Computed values

When TaHfCN in R3m is calculated with SCAN, the computed energy band gap is 0.0 eV.
We ran SCAN on Hf2AlLiO6 in P4/mmm and found that its computed direct band gap is 0.733 eV.
When Zr2HfS6 in P-3m1 (+2.25% shear strain between [1-100] and [11-20]) is calculated with PET-MAD-S 1.6+D3(BJ) (machine-learned potential), the strain energy is 1.983 meV per atom and the τ_shear is 1.262 GPa.
We ran DFT-r2SCAN on InAl3O6 in Pm and found that its a is 5.597 Å, its b-axis lattice constant is 2.981 Å, its lattice parameter c is 6.632 Å, its mass per unit volume is 4.502 g cm⁻³, its nearest-neighbor distance averaged over all atoms is 1.830 Å and its cell angle beta (conventional cell) is 103.4 degrees.
When HgTi2C2 in P4mm is calculated with MACE-MPA-0 (machine-learned potential) (remark: without LO-TO splitting), the ω_max(Γ) is 565 cm⁻¹.
When AlBAsSb in R3m (+1.5% biaxial strain in the (0001) plane, other dimensions held) is calculated with DFT-PBE, the computed energy band gap is 0.0 eV.
When Al2CoRu in P4/mmm is calculated with DFT (LDA), the E_form is -0.7 eV per atom.
When Al4P3As in Amm2 is calculated with GFN1-xTB (tight binding), the VRH shear modulus G is 35.65 GPa, the VRH Young's modulus is 91.39 GPa, the Poisson's ratio from the Hill-averaged bulk and shear moduli is 0.282, the HV (empirical estimate) is 5.383 GPa, the longitudinal sound velocity vl (polycrystalline) is 6.628 km/s and the vt (polycrystal) is 3.652 km/s.
When PbHgAu2 in P-6m2 (at 0.5 GPa) is calculated with DFT (LDA), the N(E) within ~0.4 eV of EF is 0.357 states/eV per atom.
When TlCr2 in I4/mmm (+1.5% uniaxial strain along [001]) is calculated with DFT (LDA), the wavenumber of the lowest-lying optical phonon at the Brillouin zone centre (negative if imaginary) is 117.5 cm⁻¹.
When Hg4S2TeSe in P-4m2 (+3.6% biaxial strain in the (110) plane) is calculated with DFT-PBEsol, the strain energy is 8.306 meV per atom and the half-trace of the in-plane stress tensor (compression negative) is 1.312 GPa.
We ran DFT (LDA) on Zr2N2S in P63/mmc (-3% uniaxial strain along [1-100]) and found that its wavenumber of the lowest-lying optical phonon at the Brillouin zone centre (negative if imaginary) is 71.73 cm⁻¹, its direction-averaged optical dielectric constant is 9.882 and its orientationally averaged refractive index in the long-wavelength limit is 3.144.
Experiment gives Na3PS4 (P-421c) at ambient pressure a volume of 21.44 Å³/atom (300 K, diffraction). We ran PET-OMat-S (machine-learned potential) on sodium thiophosphate (Na3PS4) in P-421c (at 6 GPa) and found that its volume per atom is 18 Å3/atom.
When Ti3WSi2Ge2 in Pm is calculated with MACE-MPA-0 (machine-learned potential) (remark: doubtful: it relaxed to a cell whose proportions differ from the given one's by over 8%), the E_form is -0.3 eV per atom.
We ran r2SCAN+D3(BJ) on Bi6Se2Te7 in C2/m and found that its mass per unit volume is 7.550 g cm⁻³, its nearest-neighbor distance averaged over all atoms is 2.991 Å, its a is 7.507 Å, its b-axis lattice constant is 13.03 Å, its lattice parameter c is 10.64 Å and its cell angle beta (conventional cell) is 103.0 degrees.
We ran DFT-PBE on MoNbSe2Te2 in Pm and found that its N(E) within ~0.4 eV of EF is 0.430 states/eV per atom.